{"formula": "ZnSeO₃", "sg": "Pbca", "xc": "B3LYP", "calculated bandgap [eV]": 6.0}
{"formula": "Nb₂Rb₃AsSe₁₁", "sg": "Cc", "case": "geometry optimized at the r²SCAN+rVV10 level", "xc": "r2SCAN0", "calculated bandgap [eV]": 2.8}
{"formula": "perovskite ScTbO₃", "case": "structure relaxed at the r²SCAN level", "xc": "G₀W₀@r2SCAN", "remark": "4f levels left out", "calculated bandgap [eV]": 7.2, "experimental value": "ScTbO3 (Pnma): band gap 5.61 eV (film, ellipsometry)"}
{"formula": "ZrCuRbSe₃", "sg": "Cmcm", "xc": "r2SCAN", "calculated bandgap [eV]": 0.5, "experimental value": "band gap 0.95 eV (diffuse reflectance)"}
{"formula": "Nb₃KO₈", "sg": "Cmcm", "case": "structure relaxed at the r²SCAN level", "xc": "G₀W₀@r2SCAN", "calculated bandgap [eV]": 4.6, "experimental value": "optical gap 3.7 eV (at an unstated temperature, on a powder)"}
{"formula": "orthorhombic ZnGeN₂", "xc": "optB86b-vdW", "calculated bandgap [eV]": 1.8, "experimental value": "band gap 3.3 eV (orthorhombic)"}
{"formula": "Ruddlesden-Popper TiSr₂O₄", "xc": "PBE0", "calculated bandgap [eV]": 4.3, "experimental value": "band gap 3.33 eV (Ruddlesden-Popper n=1 layered perovskite, tetragonal, powder, UV-Vis diffuse reflectance)"}
{"formula": "CoCO₃", "sg": "R3̄c", "xc": "r2SCAN+rVV10", "calculated bandgap [eV]": 1.5}
{"formula": "NbCuK₂S₄", "sg": "Fddd", "xc": "BEEF-vdW", "calculated bandgap [eV]": 2.0}
{"formula": "monazite-type CrPbO₄", "xc": "RPBE", "remark": "it relaxed far from the starting structure", "calculated bandgap [eV]": 2.1, "experimental value": "band gap 2.3 eV"}
{"formula": "H₃PO₄", "sg": "P2₁/c", "xc": "HSE06", "calculated bandgap [eV]": 7.9}
{"formula": "dimorphite (As₄S₃)", "xc": "r2SCAN+D4", "calculated bandgap [eV]": 2.2}
{"formula": "Cs2HgCl4", "sg": "Pnma", "xc": "SCAN", "calculated bandgap [eV]": 3.3}
{"formula": "Li₂B₄O₇", "sg": "I4₁cd", "xc": "r2SCAN+D4", "calculated bandgap [eV]": 6.8, "experimental value": "optical gap 7.3 eV (absorption edge)"}
{"formula": "cubic NiS₂", "case": "structure relaxed at the r²SCAN level", "xc": "G₀W₀@HSE06 with spin-orbit coupling", "calculated bandgap [eV]": 2.3, "experimental value": "band gap 0.27 eV (vaesite, 300 K, approximate value)"}
{"formula": "InGdBa₂Te₅", "sg": "Cmc2₁", "xc": "r2SCANh", "calculated bandgap [eV]": 1.6}
{"formula": "rock-salt TmTe", "sg": "Fm-3m", "case": "4f electrons in the valence, on the r2SCAN+U structure", "xc": "LC-ωPBE", "calculated bandgap [eV]": 5.0, "experimental value": "band gap 0.3 eV (approximate value)"}
{"formula": "LuPrSe₃", "sg": "Cmcm", "xc": "revPBE+D3", "remark": "4f levels left out", "calculated bandgap [eV]": 0.4, "experimental value": "optical gap 1.56 eV (at an unstated temperature, by diffuse reflectance)"}
{"formula": "α-Sn₂Hg₃K₂S₈", "xc": "HSE06+D3", "calculated bandgap [eV]": 2.1, "experimental value": "band gap 2.39 eV (α, orthorhombic)"}
{"formula": "V₂Ba₂Te₂O₁₁", "sg": "P2₁/m", "xc": "HSEsol", "calculated bandgap [eV]": 4.6}
{"formula": "Tm₂S₃", "sg": "Ia3̄", "xc": "PBEsol", "remark": "4f levels left out", "calculated bandgap [eV]": 2.1, "experimental value": "Tm2S3 (cubic): band gap 2.43 eV"}
{"formula": "Sn₂ZnSr₂OS₆", "sg": "P4̄2₁m", "xc": "HSE06", "calculated bandgap [eV]": 3.2, "experimental value": "band gap 3.52 eV"}
{"formula": "double perovskite WZnBa₂O₆", "case": "structure relaxed at the r²SCAN level", "xc": "DD-r2SCANH with spin-orbit coupling", "calculated bandgap [eV]": 5.2}
{"formula": "Ga₂Na₂GeS₆", "sg": "Fdd2", "case": "structure relaxed at the r²SCAN level", "xc": "DD-r2SCANH with spin-orbit coupling", "calculated bandgap [eV]": 4.8, "experimental value": "band gap 3.1 eV (orthorhombic)"}